First-principles data

## GeC₄Si₃ (P3m1), at 10 GPa
GGA-PBE results
length of lattice vector a: 3.083 angstrom
cell length c: 10.36 angstrom
D_calc: 3.992 g/cm³
average distance from each atom to its closest neighbor: 1.811 angstrom
d_min(Si–first shell): 1.854 angstrom
maximum first-shell Si–neighbour separation r_max: 1.895 angstrom

## SnGe6Si (P3m1)
LDA results
cell volume per atom: 23.2 Å³ per atom

## In₂Ga₂N₃As (Pm)
PET-OMAD-S (machine-learned potential) results
remark: without LO-TO splitting
highest-frequency Γ mode without LO–TO splitting: 574 cm^-1

## CuBr (Pa-3), at 4 GPa
GGA-PBEsol results
remark: without LO-TO splitting
highest-frequency Γ mode without LO–TO splitting: 224 cm^-1
observed: CuBr (F-43m) at ambient pressure: highest zone-centre phonon 138 cm⁻¹ (single crystal, 80 K, Raman)

## YAg₃B (Pm-3m)
LDA results
cell volume per atom: 16.9 Å³ per atom

## Fe₂PtNi (P3m1), lattice parameters set to Ru₂PtNi values
GGA-PBEsol results
average distance from each atom to its closest neighbor: 2.558 angstrom
average of the 12 shortest interatomic distances from the Fe site: 2.642 angstrom

## double perovskite Ba₂FeMoO₆ (Fm-3m)
LDA+U results
calculated VBM–CBM gap: 0.00 eV

## HfZr4O10 (I4/m), -1.5% biaxial strain in the (001) plane
GGA-PBEsol results
average electron effective mass: 0.71 mₑ

## VBrCl (Cm), at 1.5 GPa
PBE0 results
magnetic moment: 0.00 μB per atom

## GaInO₃ (R32)
GGA-PBEsol results
average electron effective mass: 0.18 mₑ

## paraelectric LiNbO₃
GGA-PBE results
calculated VBM–CBM gap: 2.60 eV
observed: LiNbO3 (trigonal, R3c): band gap 4.2 eV (single crystal)

## CuSn (P6/mmm), +2.4% biaxial strain in the (0001) plane
GGA-PBEsol results
electronic density of states near the Fermi level (within about 0.2 eV): 0.388 states/eV per atom
total energy per atom referenced to zero strain: 5.143 meV atom⁻¹
average in-plane normal stress (+ tensile, − compressive): 1.671 GPa

## CuAu-ordered GaAlN₂, -1% (110) biaxial strain
GGA-PBE results
strain perpendicular to the (110) plane: 1.016 %

## TiWN₂ (P4/mmm)
PET-OMAD-S (machine-learned potential) results
cell volume per atom: 9.6 Å³ per atom

## Ta₃Nb₃C₂N (P3)
GGA-PBE results
remark: doubtful: it includes the strain energy of another functional's geometry
formation energy: -0.72 eV/atom

## LiIrZn2 (Fm-3m)
GGA-PBE results
D_calc: 9.948 g/cm³
average distance from each atom to its closest neighbor: 2.615 angstrom
length of lattice vector a: 6.039 angstrom
average of the 8 shortest interatomic distances from the Zn site: 2.615 angstrom